First-principles data

Within PET-OMAD-S (machine-learned potential), CuAu-ordered GaP0.5As0.5 (remark: without LO-TO splitting) is found to have a top zone-centre optical mode of 340 1/cm.
Within SCAN, zinc-blende InAs (F-43m) is found to have a volume of 28 Å³/atom. When it is measured, the volume is 27.79 Å³/atom (diffraction).
Within PBE, orthorhombic Al3PAs2 (Imm2) is found to have a distance from phosphorus to the furthest atom in its first coordination sphere of 2.411 Å.
monoclinic CdZn2SeTe2 (Cm) (+1.2% equibiaxial strain in (010)) was studied in r²SCAN, where its calculated direct gap E_g,dir equals 1.084 eV.
2H-stannic sulfide (P-3m1) was studied in PBE+D3(BJ), where its D_calc equals 4.512 g/cm³, its mean nearest-neighbour distance equals 2.580 Å, its lattice parameter along the a axis equals 3.664 Å, its cell length c equals 5.788 Å and its min. NN distance for Sn equals 2.580 Å. As measured, SnS2 (P-3m1) has a density of 4.51 g/cm³ (hexagonal) and a = 3.646, c = 5.893 Å (trigonal layered, single crystal, single-crystal XRD).
Within optB88-vdW, monoclinic Au3Ag4In5 (Cm) (-2.25% equibiaxial strain in (010)) is found to have a volume of 21 Å³/atom.
An isolated sheet of indium(II) telluride (InTe) (at the lattice parameters of InSe) was studied in LDA (remark: without LO-TO splitting), where its top zone-centre optical mode equals 231 1/cm.
Within MACE-MPA-0 (machine-learned potential), cubic rubidium hexabromotellurate(IV) is found to have a Hill shear modulus of 4.40 GPa, a VRH Young's modulus of 11.40 GPa, a c11 of 13.61 GPa, a c12 of 7.08 GPa, a c44 of 5.38 GPa and a ν_H of 0.295.
Within optB88-vdW, Li2PdIn (F-43m) (on the lattice of Li2PdAl) is found to have an electronic density of states at the Fermi level N(E_F) of 0.341 states/eV per atom and a ⟨v_F⟩ of 9.413 10⁵ m/s.
Within PBE0@PBE, tetragonal Cd2ZnS3 (I-4m2) is found to have a calculated direct gap E_g,dir of 2.875 eV.
monoclinic TiNiGeSi (Pm) (+0.8% equibiaxial strain in (001)) was studied in PBE, where its density of states within about 0.2 eV of the Fermi energy equals 0.612 states/eV per atom, its E_strain equals 0.957 meV atom⁻¹ and its mean in-plane normal stress in the tension-positive convention equals 1.304 GPa.
tetragonal ordered Ca0.5Sr0.5GeO3 (P4/mmm) was studied in PBE, where its Hill shear modulus equals 114.8 GPa, its VRH Young's modulus equals 278.3 GPa, its c11 equals 283.9 GPa, its c12 equals 101.7 GPa and its c13 equals 98.15 GPa.
monoclinic Fe2CoPd (P2/m) was studied in PET-OMat-S (machine-learned potential), where its Hill shear modulus equals 58.50 GPa, its VRH Young's modulus equals 156.7 GPa, its ν_H equals 0.339, its isotropic aggregate V_P equals 5.134 km/s, its aggregate shear-wave velocity V_S equals 2.533 km/s and its θ_D^el equals 363.7 K.
tetragonal W2Al (P4_2/mnm) (-0.5% equibiaxial strain in (110)) was studied in EAM (force field), where its E_strain equals 1.099 meV atom⁻¹ and its mean in-plane normal stress in the tension-positive convention equals -2.144 GPa.
Fe3PtNi8 (Pmmm) (-1.5% biaxial strain in the (100) plane) was studied in EAM (force field), where its E_strain equals 2.675 meV atom⁻¹ and its mean in-plane normal stress in the tension-positive convention equals -2.647 GPa.
Within SevenNet-0 (machine-learned potential), trigonal RuNiCu (P3m1) is found to have a min. optical phonon freq. at Γ (imag. as negative) of 99.48 1/cm.
NiCu2Zn (P4/mmm) (+1.5% uniaxial strain along [001]) was studied in PBEsol, where its volume equals 11 Å³/atom. In the lab, unstrained NiCu2Zn (P4/mmm) shows a volume of 12.01 Å³/atom (diffraction).
trigonal Sn2GeTe3 (P-3m1) (+2% equibiaxial strain in (11-20)) was studied in r²SCAN, where its volume equals 31 Å³/atom.
Within LDA, a sheet of Sn3Ge5S4Se4 (+1% biaxial strain in its plane) (remark: doubtful) is found to have an ionization energy of 4.9 eV.
Within PBEsol, rutile GeO2 (P42/mnm) (+1.6% uniaxial strain along [100], other dimensions held) is found to have a min. optical phonon freq. at Γ (imag. as negative) of 158.7 1/cm, a ⟨ε_∞⟩ of 4.481 and a long-wavelength index of refraction (isotropic average) of 2.117. As measured, unstrained GeO2 (P42/mnm) has an electronic permittivity of 4.1 (in the basal plane). As measured, unstrained GeO2 (tetragonal, rutile, P42/mnm) has a refractive index of 2.05.
Within PBE, SnTe (Fm-3m) (on the lattice of GeTe) is found to have a Hill shear modulus of 33.21 GPa, a VRH Young's modulus of 88.48 GPa, a c11 of 239.4 GPa, a c12 of 12.14 GPa, a c44 of 9.63 GPa and a ν_H of 0.332. When unstrained SnTe (Fm-3m) is measured, the shear modulus is 20.8 GPa (isotropic average of measured elastic constants), the Young's modulus is 51.2 GPa (ultrasonic pulse echo), the C11 is 109.3 GPa (298 K), the C12 is 2.1 GPa (298 K), the C44 is 11.72 GPa (298 K) and the Poisson's ratio is 0.267 (isotropic average of measured elastic constants).
A sheet of BiPS3 was studied in TPSS, where its EA equals 4.8 eV.
thortveitite-type magnesium diarsenate (+1% equibiaxial strain in (001)) was studied in PBE0@PBE, where its calculated E_g equals 5.6 eV.
rhombohedral PbSi5N8 (R-3m) was studied in PBEsol, where its volume equals 9 Å³/atom.